Simulation summary

A freestanding sheet of AlB2N3 was studied in HISS, where its computed largest spacing between adjacent energy levels near the Fermi level equals 5.401 eV and its computed HOMO-LUMO energy gap ΔEHL equals 5.401 eV.
Within DD-r2SCANH, Nb replacing vanadium (Nb_V) (site 2 of 8) in CoGe2IrV2 (space group No. 6) (1 out of 16) is found to have a computed largest spacing between adjacent energy levels near the Fermi level of 0.809 eV and a computed HOMO-LUMO energy gap ΔEHL of 0.809 eV.
Within r2SCAN50, Mg substituting for Zn (next to 1 S and 3 Se) in Cd2Zn3SSe4 (space group C2) (1 in 9) is found to have a computed largest spacing between adjacent energy levels near the Fermi level of 4.694 eV and a computed HOMO-LUMO energy gap ΔEHL of 4.694 eV.
Cu replacing Mg (CuMg) in HgMg2Se4Zn (space group No. 121) (1 out of 8) was studied in WC, where its computed largest spacing between adjacent energy levels near the Fermi level equals 0.720 eV and its computed HOMO-LUMO energy gap ΔEHL equals 0.000 eV.
B replacing Al (BAl) in rhombohedral lanthanum aluminum oxide (space group No. 167) (1 out of 8) was studied in CAM-B3LYP, where its computed largest spacing between adjacent energy levels near the Fermi level equals 8.318 eV and its computed HOMO-LUMO energy gap ΔEHL equals 8.318 eV. In experiments on undoped LaAlO3 (R-3c), the band gap is 5.6 eV (single crystal, optical measurement).
Within r2SCAN meta-GGA, neutral antisite Te on the Sb sublattice (TeSb) in a sheet of BiSbSnTe4 (28-atom supercell) (remark: doubtful) is found to have a computed largest spacing between adjacent energy levels near the Fermi level of 0.310 eV.
A neutral Ga-on-Al antisite (site 3 of 3) in InGa2Al3Sb6 (space group Pm) (48-atom cell) was studied in DFT-LDA, where its computed largest spacing between adjacent energy levels near the Fermi level equals 0.368 eV and its computed HOMO-LUMO energy gap ΔEHL equals 0.368 eV.
Within HSE06 hybrid DFT, zirconium tungstate (space group No. 31) is found to have a computed largest spacing between adjacent energy levels near the Fermi level of 5.000 eV and a computed HOMO-LUMO energy gap ΔEHL of 5.000 eV. Measurements on ZrW2O8 (P213) find a band gap of 4.0 eV (powder).